[PBE] VGe₃ [Pm-3n, no. 223], Al_Ge, substitution level 1/24: substitution energy = -0.57 eV
[WC] Ni₂Co₃ [C2/m, no. 12], (001) surface, film thickness 11.6 Å: density of states within about 0.2 eV of the Fermi level = 1.182 states/eV per atom, spin polarisation near the Fermi level = -71.63 %, largest spin moment on one atom = 1.789 μB
[PBE+D3(BJ)] SnVSe₄ [C2/m, no. 12]: mean spacing of the layers = 5.626 Å
[PBEsol] SnCoTh [P-62m, no. 189]: calculated band gap = 0.00 eV
[HSE06] cadmium dichloride [R-3m, no. 166]: calculated smallest direct gap = 4.837 eV; vs observed: band gap 6.4 eV (single crystal, near-normal-incidence reflectance)
[RPBE] CdMg₃O₄ [P-43m, no. 215]: energy of mixing from CdO and MgO in the F-43m structure = 11.22 meV/atom
[LDA] wurtzite AlP [P63mc], (11-20) surface, 5.8 Å film: electron affinity = 4.73 eV
[LDA+U] kesterite-type copper zinc tin sulphide, V_Zn×, 32-atom simulation cell (remark: doubtful: the moment doesn't fit the electron count, so bands are partly filled on this k-mesh): calculated widest gap near the Fermi level = 0.553 eV, calculated gap between filled and empty levels = 0.000 eV
[PBE] Al₂Ni₂CoTi [P3m1, no. 156], (11-20) surface, film thickness 4.1 Å: density of states within about 0.2 eV of the Fermi level = 0.888 states/eV per atom
[MACE-MPA-0 (machine-learned potential)] BaIr2P2 [I4/mmm], Rb substituting for Ba, 1 in 5: substitution energy = 1.17 eV
[SevenNet-0 (machine-learned potential)] In₆Au₃Cu₂Co [P2/m, no. 10]: transverse speed of sound in a polycrystal = 1.234 km/s, elastic Debye temperature = 150.7 K
[r2SCAN] GaP [P3m1], Ru substituting for Ga, 1 in 18 (remark: doubtful): substitution energy = 1.77 eV
[HSE06@PBE] AlN [F-43m], (110) surface, 10.8 Å film: calculated smallest direct gap = 4.067 eV; vs observed: AlN (F-43m): smallest direct gap 5.93 eV (film, spectroscopic ellipsometry)
[PBE+D3(BJ)] Mo2SSe3 [Cm], sheet, 2 layers: cleavage energy = 0.57 J/m2
[PBE] TiZr₂HfN₄ [R3m, no. 160], V_Zr× (site 2 of 2), supercell size: 32 atoms, reference: pure elements (remark: doubtful: it includes the strain energy of another functional's geometry): formation energy = 2.28 eV
[PW91] BaLi₂Si [Pmmn, no. 59], (100) surface, film thickness 4.7 Å: electron affinity = 1.28 eV